MnRhBi3 intermetallic in #65 was studied in MACE-MPA-0 (machine-learned potential), where its ΔH_f equals -0.12 eV atom⁻¹.

ReCo2Si in Fm-3m (on the lattice of MnCo2Si) was studied in PBEsol, where its theoretical E_gap equals 0.00 eV.

Within HISS, C9H6AuClN3PS3 in P-1 is found to have a theoretical smallest direct gap of 4.565 eV.

Within SevenNet-l3i5 (machine-learned potential), Sr3Sc2Cr2As2O5 in I4/mmm is found to have a volume of 17.3 Å³ per atom.

LiAgVF6 in P312 was studied in PBEsol, where its ΔH_f equals -2.43 eV atom⁻¹.

the beryllium mercury telluride BeHg4Te5 in #82 ((001) in-plane biaxial strain of +2.4%, no out-of-plane cell relaxation) was studied in HSE06, where its theoretical smallest direct gap equals 0.438 eV.

C6H6BFO2 in #14 (biaxially strained by +2% in the (010) plane) was studied in r²SCAN (remark: doubtful), where its electron band mass equals 3.15 mₑ.

Within PBEsol+D3(BJ)-ATM, VZnGa in P63/mmc (at 6 GPa) is found to have a volume of 12.9 Å³ per atom.

In2SnSe2Te2 in #44 was studied in PBEsol, where its volume equals 28.1 Å³ per atom.

Within HSEsol, WAl8 intermetallic in #139 is found to have a volume of 15.6 Å³ per atom.

Within optB88-vdW, C14H12F4Br2N2 in P21/c is found to have a theoretical E_gap of 3.46 eV.

Te2SeSO8 in #8 (under uniaxial strain of +1% in the [010] direction, other dimensions fixed) was studied in PBEsol, where its strain-induced change in total energy equals 0.867 meV per atom and its uniaxial stress (tension positive) equals 2.233 GPa.

the lithium vanadium oxide Li7VO6 in #146 was studied in rVV10 (remark: doubtful), where its electron band mass equals 2.12 mₑ.

Au2GaSn2 intermetallic in #36 (+1.2% [010] uniaxial strain) was studied in r²SCAN, where its volume equals 24.1 Å³ per atom.

Within PBEsol, MoTi3Si4C8 in #160 is found to have a volume of 11.5 Å³ per atom.

Within LDA, SrGaBi2 intermetallic in #123 is found to have a volume of 27.5 Å³ per atom.

Within rVV10, C2N4O4Se3 in #15 is found to have an electron band mass of 1.89 mₑ.

Ru2Al3 intermetallic in #139 (-1.5% [100] uniaxial strain) was studied in PBEsol, where its volume equals 13.4 Å³ per atom.

HgMgSeTe in Pmn21 was studied in LMBJ, where its electron band mass equals 0.17 mₑ.

Ag2CoAu9 in C2/m was studied in optB86b-vdW, where its theoretical E_gap equals 0.00 eV.

Within PBEsol, Fe6GaCd intermetallic in #123 is found to have a lowest ω_opt(Γ) (< 0 if imaginary) of 123.9 cm^-1.

SnCa2GeO6 in #87 (at the lattice parameters of Ca2TiGeO6) was studied in TASK, where its theoretical E_gap equals 4.47 eV.

the magnesium cadmium mercury sulfide MgCdHgS3 in #20 was studied in rMS-RPBEl, where its directionally averaged hole effective mass (harmonic mean) equals 0.442 mₑ and its energy relative to the Imm2 ordering equals 0.400 meV per atom.

Within r²SCAN, β-Cr2N in P-31m (at 4 GPa) is found to have a lattice parameter a of 4.743 Å, a cell parameter along the c axis of 4.366 Å, a volumetric mass density of 6.911 g/cc, a mean distance to the closest neighbouring atom of 1.907 Å, a shortest center-to-vertex distance in the N coordination polyhedron of 1.900 Å and a longest N–neighbour distance in the first coordination sphere of 1.929 Å. Measurements on Cr2N (P-31m) at ambient pressure find a = 4.752, c = 4.429 Å. Measurements on Cr2N (hexagonal, P-31m) at ambient pressure find a density of 6.51 g/cm³ (theoretical density).

Y2C3N6 in #167 (biaxially strained by +2.4% in the (0001) plane) was studied in MS-PBEl, where its theoretical smallest direct gap equals 4.473 eV.

Within r²SCAN, Ta3TiMn8In4 intermetallic in #221 (remark: doubtful) is found to have a ΔH_f of -0.07 eV atom⁻¹.

W2Co3PtNi2 intermetallic in #25 (at the lattice parameters of Fe2Co3PtNi2) was studied in MACE-MPA-0 (machine-learned potential), where its Hill-averaged shear modulus G_H equals 147.8 GPa, its VRH-averaged elastic modulus E equals 383.1 GPa, its Poisson's ratio (Voigt–Reuss–Hill average) equals 0.296, its longitudinal sound velocity v_l (polycrystalline) equals 5.862 km/s, its S-wave velocity of the polycrystalline material equals 3.155 km/s and its θ_D from the mean sound velocity equals 458.3 K.

Within PET-OMat-S (machine-learned potential), MgScZn intermetallic in #129 is found to have a lowest ω_opt(Γ) (< 0 if imaginary) of 85.12 cm^-1.

C12H24MnN6O2S4 in #14 (at 4 GPa) was studied in r2SCAN+rVV10, where its volume equals 8.7 Å³ per atom. Experiment gives C12H24MnN6O2S4 (P21/c) at ambient pressure a volume of 10.80 Å³/atom (200 K, diffraction).

Within HSE06, the strontium lead selenide Sr5PbSe6 in #162 is found to have an electron band mass of 1.18 mₑ.

Gd4BiSbN4 in P4/mmm was studied in PBEsol, where its lowest ω_opt(Γ) (< 0 if imaginary) equals 27.68 cm^-1.

MnRh5Ag2 intermetallic in #139 was studied in HSE06 (remark: not the ground state; doubtful: it includes the strain energy of another functional's geometry), where its ΔH_f equals 0.04 eV atom⁻¹.